| Formula | Symmetry | Case | lab value | Theory | Remark | Result |
|---|---|---|---|---|---|---|
| lead dioxide | - | free-standing 2D crystal | - | HSE06@PBE | - | electron affinity (EA) 7.03 eV |
| VTiHf2N4 | P4mm, tetragonal | -3.6% [100] uniaxial strain, lateral dimensions fixed | - | DFT-r2SCAN | - | average nearest-neighbor distance 2.068 angstrom; shortest Ti–neighbor distance in the first coordination shell 1.980 angstrom; d_max from Ti to its first coordination shell 2.353 angstrom |
| ordered Hf0.5Zr0.5O2 | P2_1, monoclinic | (010) plane strained biaxially by +1.2% | - | PBE0@PBE | - | theoretical direct band gap 6.487 eV |
| willemite-II silicon nitride | - | (001) plane strained biaxially by +1% | - | PET-OMAD-S+D3(BJ) (machine-learned potential) | - | E(ε) − E(0) 2.096 meV/atom; average in-plane normal stress (+ tensile, − compressive) 3.614 GPa |
| Li16Nb2N8O | R-3 | - | - | TPSS | doubtful: it includes the strain energy of another functional's geometry | E_f -0.89 eV/atom |
| MgZnTe2 | P1 | Cm order with 58% unlike pairs | - | DFT-PBEsol | - | theoretical VBM–CBM gap 1.53 eV |
| ReMoS2Te2 | Imm2, orthorhombic | - | - | DFT-r2SCAN | - | unit cell dimension a 7.014 angstrom; lattice parameter b 7.348 angstrom; unit-cell parameter c 10.33 angstrom; volumetric mass density 7.506 g/cc; average nearest-neighbor distance 2.493 angstrom; shortest Re–neighbor distance in the first coordination shell 2.342 angstrom |
| Al3YLa2O9 | P4/mmm, tetragonal | (001) plane strained biaxially by +0.75% | - | DFT-r2SCAN | doubtful | direction-averaged hole mass mh (harmonic mean) 0.941 mₑ |
| Ga4Cr | Im-3m, cubic | - | - | DFT-PBEsol | - | E_f -0.16 eV/atom |
| NbVO4 | I-4m2, tetragonal | - | - | DFT-r2SCAN | - | magnetic moment 0.33 Bohr magnetons per atom |
| pre-perovskite PbTiO3 | I4/m | - | PbTiO3 (macedonite, P4mm): formation enthalpy = -1198.7 kJ/mol (298.15 K) | SCAN | doubtful: it includes the strain energy of another functional's geometry | E_f -2.57 eV/atom |
| ordered Ga0.5Al0.5P0.5Sb0.5 | R3m, rhombohedral | (0001) plane strained biaxially by +1% | - | B3LYP | - | theoretical VBM–CBM gap 1.32 eV |
| gold(I) iodide | P4_2/ncm, tetragonal | (001) plane strained biaxially by +3% | unstrained AuI (P42/ncm): volume = 32.48 Å³/atom (diffraction) | PBE+D3(BJ) | - | volume 32.3 A^3/atom |
| NiLa2O4 | Fmmm, orthorhombic | - | - | DFT-PBE | - | magnetic moment 0.00 Bohr magnetons per atom |
| ordered In0.5Al1.5NP | Pm, monoclinic | - | - | DFT-PBE | without LO-TO splitting | ω_max(Γ) 602 1/cm |
| ordered Si2.5Ge0.5P4 | Pm, monoclinic | - | - | DFT-PBE | - | volume 20.7 A^3/atom |
| RhCo2 | P-6m2 | - | - | DFT-PBE | - | magnetic moment 1.37 Bohr magnetons per atom |
| ordered Sn0.75Si0.75Ge0.5C | P3m1, trigonal | - | - | DFT-r2SCAN | - | D(E) averaged from about 0.4 eV below to about 0.4 eV above EF 0.124 states/eV per atom |
| ordered Si0.5Ge0.125Sn0.375 | P2, monoclinic | - | - | MS2 | doubtful: it includes the strain energy of another functional's geometry | E_f 0.16 eV/atom |
| Fe2Pt3Co3 | P4mm | - | - | DFT-PBEsol | - | E_f -0.10 eV/atom |
| InCu2ScO4 | P-3m1, trigonal | - | - | DFT-PBEsol | doubtful | one-third of the trace of the high-frequency dielectric tensor 5.781; long-wavelength refractive index n∞ averaged over polarisation directions 2.404 |
| Al2YbYO6 | P-3m1, trigonal | +1.2% [1-100]/[0001] shear strain | - | DFT-PBEsol | 4f levels left out | theoretical direct band gap 3.963 eV |
| TaTi3O8 | P2/m, monoclinic | - | - | MACE-MPA-0 (machine-learned potential) | - | lowest Γ-point phonon frequency excluding acoustic modes (imaginary reported as negative) 60.29 1/cm |
| Sn4CdS5 | I4/mmm, tetragonal | (001) plane strained biaxially by +1.5% | - | vdW-DF-C09 | - | E(ε) − E(0) 4.761 meV/atom; average in-plane normal stress (+ tensile, − compressive) 2.063 GPa |